Computed values

We ran PBEsol on Bi₂MnSr (I4̄m2, No. 119) (uniaxially strained by +2.25% along [110]) and found that its mean lateral strain ε_lat is -0.602 %. When Cd₅Pb₃Te₈ (Cm, No. 8) is calculated with SCAN, the effective mass of electrons is 0.23 m0. When SSn₃Te₂ (P3̄m1, No. 164) (uniaxially strained by +1% along [0001]) is calculated with PBEsol (remark: without LO-TO splitting), the highest optical phonon frequency at Γ is 178 1/cm. We ran PBEsol on AlBiO₃ (P4mm, No. 99) and found that its average volume per atom is 11.7 Å3/atom. When wurtzite AlSb (P6₃mc, No. 186) is calculated with CHGNet 0.3.0+D3(BJ) (machine-learned potential), the average volume per atom is 28.8 Å3/atom. When AlSb (F-43m) is measured, the volume is 28.86 Å³/atom (diffraction). When KPb₂S₆Sc (Amm2, No. 38) is calculated with PBEsol, the average volume per atom is 29.8 Å3/atom. When Sc2InAl2N5 (Immm) (-1.5% uniaxial strain along [100]) is calculated with PBEsol, the effective mass of electrons is 0.65 m0. We ran PBEsol0 on Br₂ClCsPb (P4/mmm, No. 123) and found that its calculated direct band gap is 3.201 eV. When Br2ClCsPb (alloy, Pnma) is measured, the band gap is 2.59 eV. We ran LAK on Ag3Se2 (P-421m) (on the lattice of Cu3Se2) and found that its DOS near E_F (about ±0.2 eV) is 0.614 states/eV per atom. We ran GLLB-SC on BiSbTe₃ (P3m1, No. 156) (P = 0.5 GPa) and found that its calculated direct band gap is 0.504 eV. We ran MACE-MPA-0 (machine-learned potential) on MoS₃SeW (Cm, No. 8) (remark: doubtful: it includes the strain energy of another functional's geometry) and found that its E_f is -0.75 eV per atom. We ran vdW-DF-C09 on CrO₄Ta (Pmn2₁, No. 31) (AFM, alternating (001) planes) and found that its total magnetic moment per atom is 0.00 μB per atom.